First-principles data

Task: estimate the PBE result for ZnCd₃Te₂Se₂ (Cmm2, orthorhombic) ((010)-plane biaxial strain: +0.5%).
Answer: cell parameter a 8.930 Å, lattice parameter b 8.907 Å, c lattice constant 6.316 Å, D_calc 5.393 g cm⁻³, mean nearest-neighbour (NN) spacing 2.642 Å and minimum first-shell coordination distance d_min of Se 2.539 Å

Q: What does LDA give for ordered Zr₀.₅Ti₀.₅S₂ (P4̄m2, tetragonal) (under an applied pressure of 8 GPa)?
A: The cell parameter a is 4.160 Å, the c lattice constant is 5.984 Å, the D_calc is 4.286 g cm⁻³, the mean nearest-neighbour (NN) spacing is 2.426 Å, the minimum first-shell coordination distance d_min of Ti is 2.387 Å and the largest Ti–ligand distance in the first coordination shell is 2.387 Å.

Task: estimate the PBE result for PtSnZr₂S₈ (C2/m, monoclinic) ((100)-plane biaxial strain: -1.2%).
Answer: cell parameter a 12.33 Å, lattice parameter b 7.282 Å, c lattice constant 7.257 Å, D_calc 4.538 g cm⁻³, mean nearest-neighbour (NN) spacing 2.477 Å and minimum first-shell coordination distance d_min of Sn 2.552 Å

Q: What does PBEsol give for Ag₃Co (Pmm2, orthorhombic)?
A: The cell parameter a is 2.730 Å, the lattice parameter b is 4.586 Å, the c lattice constant is 4.874 Å, the D_calc is 10.41 g cm⁻³ and the mean nearest-neighbour (NN) spacing is 2.730 Å.

Task: estimate the PBE result for TaLi₂AsO₆ (R3, rhombohedral) ((0001)-plane biaxial strain: -1.2%).
Answer: cell parameter a 4.997 Å, c lattice constant 13.41 Å, D_calc 6.285 g cm⁻³, mean nearest-neighbour (NN) spacing 1.886 Å, minimum first-shell coordination distance d_min of Ta 1.945 Å and largest Ta–ligand distance in the first coordination shell 2.037 Å

Task: estimate the LDA result for Ni9GaAl2 (P4/mmm).
Answer: cell parameter a 3.486 Å, c lattice constant 10.46 Å, D_calc 8.514 g cm⁻³, mean nearest-neighbour (NN) spacing 2.464 Å, minimum first-shell coordination distance d_min of Ga 2.465 Å and largest Ga–ligand distance in the first coordination shell 2.468 Å

Task: estimate the rev-vdW-DF2 result for SnGe₃Se₂Te₂ (Pm, monoclinic) ((001)-plane biaxial strain: -0.5%).
Answer: cell parameter a 4.458 Å, lattice parameter b 4.108 Å, c lattice constant 11.70 Å, D_calc 5.813 g cm⁻³, mean nearest-neighbour (NN) spacing 2.708 Å and minimum first-shell coordination distance d_min of Sn 2.769 Å

Q: What does LDA give for Cs2FeGaS4 (C2)?
A: The cell parameter a is 7.184 Å, the lattice parameter b is 11.74 Å, the c lattice constant is 5.617 Å, the D_calc is 3.944 g cm⁻³, the mean nearest-neighbour (NN) spacing is 2.552 Å and the conventional-cell β is 112.6 degrees.

Task: estimate the PBE result for CoRb₃Si₄ (Pmmn, orthorhombic).
Answer: cell parameter a 6.956 Å, lattice parameter b 12.81 Å and c lattice constant 5.621 Å

Q: What does rev-vdW-DF2 give for Sn2Mo2SSe7 (P3m1)?
A: The cell parameter a is 3.471 Å, the c lattice constant is 26.01 Å, the D_calc is 6.207 g cm⁻³, the mean nearest-neighbour (NN) spacing is 2.643 Å, the minimum first-shell coordination distance d_min of Mo is 2.477 Å and the largest Mo–ligand distance in the first coordination shell is 2.590 Å.

Q: What does PBEsol give for In2S3 (R-3c) (+3% biaxial strain in the (11-20) plane)?
A: The cell parameter a is 6.667 Å, the c lattice constant is 18.11 Å, the D_calc is 4.804 g cm⁻³, the mean nearest-neighbour (NN) spacing is 2.559 Å, the minimum first-shell coordination distance d_min of S is 2.546 Å and the largest S–ligand distance in the first coordination shell is 2.758 Å.
In the lab, unstrained In2S3 (R-3c) shows a = 6.561, c = 17.57 Å (diffraction). In the lab, unstrained In2S3 (β, I41/amd) shows a density of 4.63 g/cm³ (300 K).

Task: estimate the PBE result for matlockite-type BaFBr.
Answer: cell parameter a 4.538 Å, c lattice constant 7.591 Å, D_calc 5.019 g cm⁻³ and mean nearest-neighbour (NN) spacing 2.939 Å
As measured, it has a = 4.508, c = 7.441 Å (PbFCl type, single crystal, X-ray diffraction) and a density of 4.96 g/cm³ (291 K).

Task: estimate the PBEsol result for CaLaNi2S6 (Fm-3m).
Answer: cell parameter a 8.949 Å, D_calc 4.530 g cm⁻³ and mean nearest-neighbour (NN) spacing 2.422 Å

Q: What does PBEsol give for GeSi₄C₄Sn (Imm2, orthorhombic) ((001)-plane biaxial strain: -3%)?
A: The cell parameter a is 3.173 Å, the lattice parameter b is 3.175 Å, the c lattice constant is 24.89 Å, the D_calc is 4.657 g cm⁻³, the mean nearest-neighbour (NN) spacing is 1.954 Å and the minimum first-shell coordination distance d_min of Sn is 2.118 Å.

Task: estimate the PBE+U result for Mn₆Sr₄SO₁₆ (Fmm2, orthorhombic).
Answer: cell parameter a 13.42 Å, lattice parameter b 13.46 Å and c lattice constant 9.525 Å

Task: estimate the rev-vdW-DF2 result for Ge₂As₂Te₅ (P3̄m1, trigonal).
Answer: cell parameter a 4.149 Å, c lattice constant 16.68 Å, D_calc 6.231 g cm⁻³, mean nearest-neighbour (NN) spacing 2.915 Å, minimum first-shell coordination distance d_min of Te 2.857 Å and largest Te–ligand distance in the first coordination shell 3.029 Å
In the lab, Ge2As2Te5 (P-3m1) shows a = 4.084, c = 17.01 Å (trigonal) and a density of 6.3 g/cm³ (trigonal, X-ray density).

Q: What does PBEsol give for CoNiO₂ (R3̄m, rhombohedral) ((0001)-plane biaxial strain: +1.5%)?
A: The cell parameter a is 2.822 Å, the c lattice constant is 16.55 Å, the D_calc is 6.530 g cm⁻³, the mean nearest-neighbour (NN) spacing is 1.820 Å, the minimum first-shell coordination distance d_min of Co is 1.892 Å and the largest Co–ligand distance in the first coordination shell is 1.892 Å.

Task: estimate the r2SCAN result for Sc₄Y₃N₇ (Cm, monoclinic) ((001)-plane biaxial strain: -1%).
Answer: cell parameter a 14.31 Å, lattice parameter b 3.278 Å, c lattice constant 8.147 Å, D_calc 5.097 g cm⁻³, mean nearest-neighbour (NN) spacing 2.263 Å and minimum first-shell coordination distance d_min of Y 2.279 Å

Q: What does PBE give for VWO₄ (Pmma, orthorhombic) (-1% uniaxial deformation along [100])?
A: The cell parameter a is 5.750 Å, the lattice parameter b is 3.939 Å, the c lattice constant is 9.230 Å, the D_calc is 4.746 g cm⁻³, the mean nearest-neighbour (NN) spacing is 1.870 Å and the minimum first-shell coordination distance d_min of W is 1.882 Å.

Q: What does rev-vdW-DF2 give for ReWTe₄ (P6̄m2, hexagonal) (under an applied pressure of 1.5 GPa)?
A: The cell parameter a is 3.562 Å, the c lattice constant is 13.49 Å, the D_calc is 9.864 g cm⁻³, the mean nearest-neighbour (NN) spacing is 2.713 Å, the minimum first-shell coordination distance d_min of W is 2.738 Å and the largest W–ligand distance in the first coordination shell is 2.738 Å.

Task: estimate the PBE result for wolframite-type iron(II) tungstate.
Answer: cell parameter a 4.724 Å, lattice parameter b 5.742 Å, c lattice constant 4.991 Å, D_calc 7.450 g cm⁻³, mean nearest-neighbour (NN) spacing 1.908 Å and conventional-cell β 90.39 degrees
Measurements on FeWO4 (P2/c) find a = 4.742, b = 5.716, c = 4.971 Å (single crystal, 300 K, single-crystal XRD, on the paper's own axes) and a density of 7.51 g/cm³ (ferberite, natural mineral).

Task: estimate the PBEsol result for Al₂RuBiO₆ (R3, rhombohedral) (under an applied pressure of 5 GPa).
Answer: cell parameter a 5.157 Å, c lattice constant 13.24 Å, D_calc 7.512 g cm⁻³ and mean nearest-neighbour (NN) spacing 1.924 Å

Q: What does PBEsol give for GaNi₂Sb (Pmn2₁, orthorhombic) ((001)-plane biaxial strain: +3.6%)?
A: The cell parameter a is 3.800 Å, the lattice parameter b is 5.701 Å, the c lattice constant is 5.443 Å, the D_calc is 8.699 g cm⁻³, the mean nearest-neighbour (NN) spacing is 2.459 Å and the minimum first-shell coordination distance d_min of Sb is 2.533 Å.

Task: estimate the r2SCAN result for cubic potassium hexachlorostannate(IV) (Fm3̄m, cubic) (-1% uniaxial deformation along [111]).
Answer: cell parameter a 9.980 Å, D_calc 2.737 g cm⁻³, mean nearest-neighbour (NN) spacing 2.679 Å, minimum first-shell coordination distance d_min of Sn 2.440 Å, largest Sn–ligand distance in the first coordination shell 2.440 Å and mean lateral strain ε_lat 0.236 %
Measurements on unstrained K2SnCl6 (Fm-3m) find a density of 2.7 g/cm³ (specific gravity). Measurements on unstrained K2SnCl6 (cubic, Fm-3m) find a = 10 Å.